{"formula": "BaIn2O4", "sg": "P21/m", "case": "-0.8% biaxial strain in the (100) plane", "xc": "HSE06", "calculated smallest direct gap [eV]": 3.884, "experiment": "unstrained BaIn2O4 (monoclinic, P21/c): band gap 2.8 eV (powder, diffuse reflectance)"}